Crystal & Space group & Case & Method & Remark & top zone-centre optical mode [cm⁻¹] & experimental value \\
\hline
cuprous oxide & Pn-3m & - & MACE-MPA-0 (machine-learned potential) & without LO-TO splitting & 596 & highest zone-centre phonon = 79 meV, or 637 cm⁻¹ (Γ4- (Γ15-) mode) \\
alpha-GeTe & R3m & -2.4% biaxial strain in the (0001) plane, other dimensions held & GGA-PBEsol & without LO-TO splitting & 121 & unstrained GeTe (rhombohedral ferroelectric, R3m): highest zone-centre phonon = 127 cm⁻¹ (Raman scattering) \\